β-PbO | evGW0@PBEsol | computed bandgap energy: 2.66 eV; vs experiment: band gap = 2.8 eV (massicot (β), approximate value)
Fe6AlGa (Pmmn), 2 + 2 superlattice | HSE06 | computed bandgap energy: 0.00 eV
LaCa2GeN (#123) | r²SCAN | computed bandgap energy: 0.00 eV
HgSnSe2, 2D slab | HSE06+D3(BJ) | computed bandgap energy: 0.89 eV
TaZn2N3 (#36) | HSE06 | computed bandgap energy: 3.47 eV; vs experiment: TaZn2N3 (alloy, P63mc): band gap = 2.4 eV (film, UV-Vis absorption)
InGd3O (#221) | HSE06 | computed bandgap energy: 0.00 eV
KNaNb2O6 (Pmma), 2 + 2 superlattice | evGW@r²SCAN (remark: doubtful: differences from other cells or methods may come from unequal k-meshes, smearings or other settings) | computed bandgap energy: 3.19 eV